## CrB-type ZrNi, at 15 GPa
DFT-PBEsol results
maximum first-shell Ni–neighbour separation r_max: 2.660 Å
volume change: -8.148 %

## ZrSSe (space group P-6m2)
PBE+D3(BJ) results
remark: doubtful
c: 12.20 Å

## RuNiF6, 2D sheet
DFT-PBEsol results
remark: not the ground state
net spin moment: 0.50 μB per atom

## HFeO2 (space group Pmn21)
DFT-PBEsol results
net spin moment: 0.25 μB per atom

## rhombohedral BiAlO3 (space group R3c), -0.75% biaxial strain in the (0001) plane
PET-OMAD-S+D3(BJ) (machine-learned potential) results
strain energy per atom: 1.679 meV per atom
avg. in-plane stress (+ = tension): -3.303 GPa

## NiAs-type PtSb, +1% biaxial strain in the (11-20) plane
PET-OMAD-S (machine-learned potential) results
strain energy per atom: 2.144 meV per atom
avg. in-plane stress (+ = tension): 1.675 GPa

## CuGaCd (space group Pmmm)
DFT-r2SCAN results
mean density of states in a window of roughly ±0.2 eV centred on EF: 0.293 states/eV per atom
average vF: 10.87 10⁵ m/s

## silicon monophosphide (SiP) (space group C2/m)
rVV10 results
ΔEf: -0.14 eV atom⁻¹
observed: SiP (Cmc21): formation enthalpy = -15 kcal/mol

## germanium(IV) oxide (GeO2) (space group P41212), at 6 GPa
DFT (LDA) results
cell volume per atom: 10.8 Å^3/atom
observed: GeO2 (P42/mnm) at ambient pressure: volume = 9.22 Å³/atom (diffraction)

## PdHg7 (space group Pmm2), on the lattice of PdAg7
DFT-PBEsol results
mean density of states in a window of roughly ±0.2 eV centred on EF: 0.261 states/eV per atom

## CaTi4P6O24 (space group R-3), +2.25% uniaxial strain along [0001]
PET-OMAD-S (machine-learned potential) results
cell volume per atom: 13.0 Å^3/atom

## Al5P4As (space group Imm2), -3% uniaxial strain along [100], other dimensions held
DFT-PBEsol results
remark: without LO-TO splitting
top zone-centre optical mode: 457 cm-1